First-principles data

- Th2S3 [Pnma]: PET-OMat (a learned potential that was trained on PBE), at its own relaxed structure and not DFT's ΔEf -1.95 eV atom⁻¹ [observed: formation enthalpy = -262 kcal/mol (298 K)]
- yttrium platinum antimonide [F-43m]: DFT-PBEsol lattice parameter a 6.528 angstrom [observed: a = 6.538 Å (polycrystal, powder X-ray diffraction at room temperature)]
- rutile (titanium dioxide): DFT (LDA) stiffness matrix element C33 528 GPa, stiffness matrix element C44 125 GPa, stiffness matrix element C66 245 GPa [observed: C33 = 484 GPa (rutile, single crystal, 298 K, adiabatic), C44 = 124.43 GPa (rutile, single crystal, 298 K), C66 = 193 GPa (rutile, single crystal)]
- spinel MnFe2O4 [Fd-3m]: DFT-HSE06 B0 175 GPa [observed: bulk modulus = 185 GPa (spinel)]
- CeIr2 [Fd-3m]: AM05 lattice parameter a 7.511 angstrom [observed: a = 7.571 Å (C15 Cu2Mg type)]
- FeB-type manganese monoboride [Pnma]: DFT-PBEsol ΔEf -0.51 eV atom⁻¹ [observed: formation enthalpy = -75.3 kJ/mol (orthorhombic, 298.15 K)]
- monoclinic gallium telluride: rev-vdW-DF2 (remark: without LO-TO splitting) top zone-centre optical mode 269 cm^-1 [observed: highest zone-centre phonon = 284 cm⁻¹ (Raman scattering)]
- rhombohedral B4C [R-3m]: HSE06+D3 computed smallest direct gap 2.53 eV [observed: band gap = 2.1 eV (rhombohedral, 298 K, listed as direct)]
- rubidium tetrachloroaurate [C2/c]: DFT-PBE atomic volume 32.8 Å3/atom [observed: volume = 29.33 Å³/atom (diffraction)]
- sillenite-type Bi12GeO20: rVV10 atomic volume 16.5 Å3/atom [observed: volume = 15.82 Å³/atom (diffraction)]
- ScSI [Pmmn], structure relaxed with r2SCAN+rVV10: QSGW computed band-gap energy 3.67 eV
- ThRh3 [Pm-3m]: SCAN atomic volume 17.0 Å3/atom [observed: volume = 18.17 Å³/atom (diffraction)]
- rock-salt AgBr [Fm-3m]: B3LYP ΘD 133 K [observed: Debye temperature = 140 K (calorimetric)]
- B2 RuGa: DFT-PBEsol lattice parameter a 2.990 angstrom [observed: a = 3.01 Å (diffraction)]
- klockmannite copper(II) selenide: MACE-MPA-0 (a learned potential that was trained on PBE), at its own relaxed structure and not DFT's ΔEf -0.14 eV atom⁻¹ [observed: formation enthalpy = -39.6 kJ/mol (at 298 K, by calorimetry)]
- Zn2PN3 [Cmc21], on the r2SCAN structure: DD-r²SCANH with spin-orbit coupling computed smallest direct gap 5.56 eV